Computed values

We ran DFT (PBEsol) on full-Heusler Ru2TiSn and found that its volume per atom is 15.1 Å^3/atom.
We ran RPBE on orthorhombic perovskite samarium scandate and found that its volume per atom is 13.3 Å^3/atom. As measured, SmScO3 (Pnma) has a volume of 12.70 Å³/atom (diffraction).
When defect chalcopyrite mercury thiogallate is calculated with optB88-vdW, the volume per atom is 23.1 Å^3/atom. In experiments on HgGa2S4 (I-4), the volume is 22.21 Å³/atom (diffraction).
When tetragonal europium orthovanadate (space group I4_1/amd, #141) is calculated with B3LYP, the volume per atom is 14.2 Å^3/atom.
When orthorhombic Ba2YInSe5 (space group Cmc2_1, #36) is calculated with revPBE, the volume per atom is 31.9 Å^3/atom. In the lab, it shows a volume of 29.37 Å³/atom (153 K, diffraction).
We ran RPBE on monoclinic zirconium tetrachloride (ZrCl4) (space group P2/c, #13) (remark: it relaxed far from the starting structure) and found that its volume per atom is 41.3 Å^3/atom. Experimentally, it has a volume of 27.82 Å³/atom (diffraction).
We ran r2SCAN+D4 on L21 Ni2TiGa and found that its volume per atom is 12.3 Å^3/atom. In experiments on Ni2TiGa (Fm-3m), the volume is 12.71 Å³/atom (diffraction).
We ran DFT (PBE) on orthorhombic Cs3Cu2I5 (space group Pnma, #62) and found that its volume per atom is 45.8 Å^3/atom. Experimentally, Cs3Cu2I5 (Pnma) has a volume of 42.61 Å³/atom (diffraction).
When spinel MnFe2O4 (space group Fd-3m) is calculated with r2SCAN0, the volume per atom is 10.9 Å^3/atom. In experiments on it, the volume is 10.96 Å³/atom (diffraction).
We ran revPBE+D3 on hexagonal tungsten tetraboride (WB4) (space group P6_3/mmc, #194) and found that its volume per atom is 8.0 Å^3/atom.
When CsDyCdSe3 (space group Cmcm) is calculated with r2SCAN+D4, the volume per atom is 31.4 Å^3/atom. Experiment gives it a volume of 31.00 Å³/atom (153 K, diffraction).
When orthorhombic erbium orthoferrite (ErFeO3) (space group Pnma, #62) is calculated with r2SCAN+D4, the volume per atom is 10.9 Å^3/atom. As measured, it has a volume of 11.15 Å³/atom (diffraction).
We ran DFT (r2SCAN) on monoclinic GaTe (space group C2/m) and found that its volume per atom is 32.2 Å^3/atom. In experiments on GaTe (C2/m), the volume is 29.94 Å³/atom (diffraction).
We ran RPBE on hexagonal phosphorus pentoxide (space group R3c, #161) and found that its volume per atom is 21.9 Å^3/atom. Measurements on it find a volume of 14.59 Å³/atom (diffraction).
We ran BLYP on triclinic KAg2SbS3 (space group P-1, #2) and found that its volume per atom is 28.5 Å^3/atom. Experimentally, KAg2SbS3 (P-1) has a volume of 24.70 Å³/atom (293 K, diffraction).
We ran BLYP on millerite (nickel(II) sulfide) and found that its volume per atom is 14.9 Å^3/atom. Experimentally, it has a volume of 14.02 Å³/atom (diffraction).
We ran BLYP on AuCu3-type TmPt3 and found that its volume per atom is 18.1 Å^3/atom. In the lab, TmPt3 (Pm-3m) shows a volume of 16.48 Å³/atom (diffraction).
We ran r2SCAN0 on dhcp La (space group P63/mmc) and found that its volume per atom is 39.5 Å^3/atom. When it is measured, the volume is 37.42 Å³/atom (diffraction).
We ran PBE+D3 on A15 Ti3Ir and found that its volume per atom is 15.1 Å^3/atom. Experiment gives it a volume of 15.71 Å³/atom (diffraction).
When hexagonal close-packed lutetium is calculated with vdW-DF3-opt2, the volume per atom is 27.9 Å^3/atom. As measured, it has a volume of 29.69 Å³/atom (diffraction).
When rock-salt barium telluride (space group Fm-3m, #225) is calculated with DFT (PBEsol), the volume per atom is 41.9 Å^3/atom. Experimentally, BaTe (Fm-3m) has a volume of 42.62 Å³/atom (diffraction).
When rock-salt CaSe (space group Fm-3m) is calculated with HSE06+D3, the volume per atom is 24.8 Å^3/atom.
When roaldite (tetrairon nitride) is calculated with BEEF-vdW, the volume per atom is 11.1 Å^3/atom. Experiment gives Fe4N (P-43m) a volume of 10.89 Å³/atom (diffraction).
When rock-salt niobium nitride is calculated with DFT (PBE), the volume per atom is 10.8 Å^3/atom. As measured, it has a volume of 10.52 Å³/atom (diffraction).
When SrTa2O6 (space group Pnma) is calculated with DFT (r2SCAN), the volume per atom is 13.2 Å^3/atom. In experiments on it, the volume is 13.12 Å³/atom (diffraction).
When orthorhombic EuCdGeS4 (space group Ama2, #40) is calculated with r2SCAN+rVV10, the volume per atom is 23.5 Å^3/atom.
We ran DFT (PBEsol) on UAs2 (space group P4/nmm) and found that its volume per atom is 20.2 Å^3/atom. As measured, UAs2 (P4/nmm) has a volume of 21.15 Å³/atom (diffraction).
We ran r2SCAN+D3 on eitelite Na2Mg(CO3)2 and found that its volume per atom is 10.2 Å^3/atom. In experiments on Na2Mg(CO3)2 (R-3), the volume is 10.54 Å³/atom (diffraction).
When inyoite (CaB3O3(OH)5·4H2O) is calculated with r2SCAN+D3, the volume per atom is 8.1 Å^3/atom.
We ran B3LYP on monoclinic lithium orthoborate (Li3BO3) (space group P2_1/c, #14) and found that its volume per atom is 8.8 Å^3/atom. Experiment gives Li3BO3 (P21/c) a volume of 8.74 Å³/atom (diffraction).
When rhombohedral nickel subsulfide (Ni3S2) (space group R32, #155) is calculated with HSE06+D3 (remark: D3 may have made this false), the volume per atom is 12.5 Å^3/atom. Experiment gives it a volume of 13.50 Å³/atom (diffraction).
When monoclinic K3CdB5O10 (space group P2_1/c, #14) is calculated with AM05 (remark: it relaxed far from the starting structure), the volume per atom is 14.7 Å^3/atom. When it is measured, the volume is 13.75 Å³/atom (296 K, diffraction).